Computed values

Crystal  Space group  System  Functional  Remark  Result  expt.
Cu<sub>2</sub>CoSnS<sub>4</sub>  No. 42  +1% uniaxial strain parallel to [001]  DFT (PBEsol)  -  longest Co bond length in the first coordination shell 2.213 Å; average transverse strain -0.376 %  -
C54-TiSi<sub>2</sub>  -  6 GPa  DFT (PBEsol)  -  lowest zone-center optical phonon frequency (negative if imaginary) 198.1 cm^-1  -
Pb2Sn2Se3S  I4/mmm  at 2 GPa  r²SCAN+rVV10  -  atomic volume 26 A^3/atom  -
In2GaSb3  P3m1  -  DFT-LDA  -  formation energy -0.1 eV per atom  -
SnSiO4  P21  -  SevenNet-0 (machine-learned potential)  -  atomic volume 18 A^3/atom  -
LaNi<sub>2</sub>  No. 191  in the unit cell of LaAg<sub>2</sub>  DFT (PBEsol)  without LO-TO splitting  top zone-centre optical mode 121 cm^-1  -
HfNb<sub>2</sub>CN<sub>2</sub>  No. 156  -  r²SCAN+rVV10  -  density of states within about 0.2 eV of the Fermi energy 0.415 states/eV per atom  -
LiV<sub>2</sub>O<sub>4</sub>  No. 227  -  r2SCAN meta-GGA  -  cell length a 8.220 Å; calculated density 4.133 g/cc; mean NN distance 1.940 Å; shortest bond length from Li to its first coordination sphere 1.926 Å; longest Li bond length in the first coordination shell 1.926 Å  a = 8.241 Å (normal spinel, powder x-ray diffraction)
TiW<sub>2</sub>NbC<sub>4</sub>  No. 25  -  DFT (PBEsol)  -  formation energy -0.2 eV per atom  -
Sn6SSe3Te2  Pm  -  DFT (PBEsol)  -  formation energy -0.4 eV per atom  -
tetragonal Ruddlesden-Popper Sr<sub>3</sub>Hf<sub>2</sub>O<sub>7</sub>  -  under biaxial strain of +1.6% in the (001) plane  DFT (PBE)  -  atomic volume 15 A^3/atom  -
ordered Sn<sub>0.5</sub>Ge<sub>0.25</sub>Si<sub>0.25</sub>O<sub>2</sub>  No. 6  -  SevenNet-l3i5 (machine-learned potential)  -  atomic volume 11 A^3/atom  -
FeCo<sub>2</sub>  No. 164  -  EAM (force field)  -  atomic volume 11 A^3/atom  -
W<sub>2</sub>Mo  No. 164  (0001)-plane biaxial strain: +3%, cell clamped out of plane  EAM (force field)  -  lowest zone-center optical phonon frequency (negative if imaginary) 131.2 cm^-1  -
ordered Sn<sub>0.5</sub>Ge<sub>0.25</sub>Si<sub>0.25</sub>  No. 6  sheared by +2.4% between the [010] and [100] axes  GFN1-xTB (tight binding)  -  strain energy per atom -1.503 meV per atom; σ<sub>shear</sub> 0.273 GPa  -
MgZnCl4  C2/m  -  PBE+D3(BJ)  -  electron effective mass 0.47 m₀  -
FeB-type YPt  Pnma  -  DFT (PBEsol)  -  calculated density 11.03 g/cc; mean NN distance 2.851 Å; cell length a 6.918 Å; lattice constant b 4.490 Å; c 5.503 Å; average of the 2 shortest interatomic distances from the Pt site 2.859 Å  -
W<sub>2</sub>TaS<sub>5</sub>Se  -  two-dimensional crystal  DFT-LDA  -  density of states within about 0.2 eV of the Fermi energy 0.339 states/eV per atom  -
ordered GeS<sub>0.2</sub>Se<sub>0.2</sub>Te<sub>0.6</sub>  No. 8  +3% [010] uniaxial strain, lateral dimensions fixed  DFT-LDA  -  strain energy per atom 7.189 meV per atom; longitudinal stress in uniaxial tension (+) or compression (−) 3.147 GPa  -
ordered MgGe<sub>0.5</sub>Si<sub>0.5</sub>O<sub>3</sub>  No. 146  -  rigid-ion Morse (force field)  -  lowest zone-center optical phonon frequency (negative if imaginary) 200.2 cm^-1  -
Cd<sub>3</sub>Mg<sub>4</sub>O<sub>7</sub>  No. 44  +0.5% uniaxial strain parallel to [010]  r2SCAN meta-GGA  -  theoretical smallest valence-to-conduction band gap at the same k-point 1.691 eV  -
ordered In<sub>0.75</sub>Al<sub>0.25</sub>N  No. 156  -  r2SCAN meta-GGA  -  electron effective mass 0.09 m₀  -
Hf<sub>2</sub>Ti<sub>2</sub>VN<sub>5</sub>  No. 139  16 GPa  PET-OMat-S (machine-learned potential)  -  atomic volume 10 A^3/atom  -
ThCo<sub>2</sub>H<sub>2</sub>  No. 191  -  DFT-LDA  -  formation energy -0.4 eV per atom  -